Within MACE-MPA-0 (machine-learned potential), HfTiSi (P4/nmm) is found to have an elastic constant C$_{44}$ of 93.87 GPa and a Poisson's ratio (Voigt–Reuss–Hill average) of 0.299.
Cd$_{2}$SCl$_{2}$ (P-3m1) was studied in rev-vdW-DF2, where its volume per atom equals 23.1 A^3/atom.
Within r2SCAN+SOC, AgIn5 (P4/mmm) is found to have a volume per atom of 24.3 A^3/atom.
La$_{2}$Cu$_{2}$GeZn (P-6m2) was studied in DFT-PBEsol, where its ρ × λ parallel to the c axis equals 13.32 10⁻¹⁶ Ω m².
Within r2SCAN+D3(BJ), H$_{2}$P$_{2}$ZrO$_{6}$ (P-3m1) (remark: without LO-TO splitting) is found to have a highest optical phonon frequency at Γ of 2543 cm⁻¹.
CuTaO$_{3}$ (R-3) was studied in DFT-HSE06, where its formation enthalpy equals -2.11 eV atom⁻¹.
Within DFT-PBEsol, HfV$_{3}$ (Fm-3m) (remark: without LO-TO splitting) is found to have a highest optical phonon frequency at Γ of 230 cm⁻¹.
Within PBEsol+D3(BJ), MgZn$_{2}$CdTe$_{4}$ (Pm) (remark: doubtful: it includes the strain energy of another functional's geometry) is found to have a formation enthalpy of -0.38 eV atom⁻¹.
BaNiSn$_{3}$ (I4mm) (+1% biaxial strain in the (001) plane) was studied in DFT-PBEsol, where its electronic density of states near the Fermi level (within about 0.2 eV) equals 0.382 states/eV per atom, its E$_{strained}$ − E$_{unstrained}$ equals 2.026 meV per atom and its mean biaxial stress (tension positive) equals 1.162 GPa.
Within HSEsol, CaSr$_{2}$As$_{2}$ (P-3m1) is found to have a calculated electronic band gap of 1.10 eV.
Within MS1, B3 zinc(II) oxide is found to have a volume per atom of 12.1 A^3/atom. As measured, ZnO (P63mc) has a volume of 11.90 Å³/atom (293 K, diffraction).
Within r2SCAN+D3(BJ), MgCdZnTe$_{3}$ (Imm2) is found to have a calculated electronic band gap of 1.78 eV.
Within DFT-HSE06, Mg$_{2}$Hf$_{4}$CN (P-3m1) (on the lattice of Mg2Ti4CN) is found to have a calculated electronic band gap of 0.00 eV.
Within DFT-PBEsol, Ru5Ag3 (Amm2) (on the lattice of Ru5Rh3) is found to have an electronic density of states near the Fermi level (within about 0.2 eV) of 1.122 states/eV per atom.
Within DFT-HSE06, Ir$_{4}$Bi$_{4}$Se$_{3}$S (R3) (remark: without LO-TO splitting) is found to have a highest optical phonon frequency at Γ of 318 cm⁻¹.
Pb2ZnSn3Se6 (C2/m) was studied in DFT-HSE06, where its calculated lowest direct band-gap energy E$_{dir}$ equals 0.791 eV.